First-principles data

With r²SCAN, we obtain for AgCO3 [C2/c] an averaged Ag self-IFC of 162 N/m, an averaged C self-IFC of 794 N/m and an averaged O self-IFC of 367 N/m.
Calculations on Cu₂CdSnTeSe₃ [Cm] with r2SCAN+rVV10 yield a vibrational free energy at 50 K of 23 meV per atom, a vibrational free energy at 100 K of 16 meV per atom, a vibrational free energy at 200 K of -10 meV per atom, a vibrational free energy at 298 K of -47 meV per atom, a vibrational free energy at 600 K of -205 meV per atom and a vibrational free energy at 1000 K of -475 meV per atom.
Experiment gives Ge2TeSe (alloy, R3m) a thermal conductivity of 1 W/(m K) (300 K, less the electrons' part). Calculations on Ge2TeSe [Pmc21] (at 300 K) with r2SCAN+rVV10 yield a lattice contribution to the thermal conductivity parallel to a of 2.9 W/(m K), a lattice thermal conductivity along [010] of 2.0 W/(m K) and a lattice part of the thermal conductivity along c of 0.98 W/(m K).
Calculations on Ba₂ZnZrS₅ [Cmc2₁] with HSE06+SOC yield a thermoelectric power of the undoped crystal at 900 K of -644 μV/K.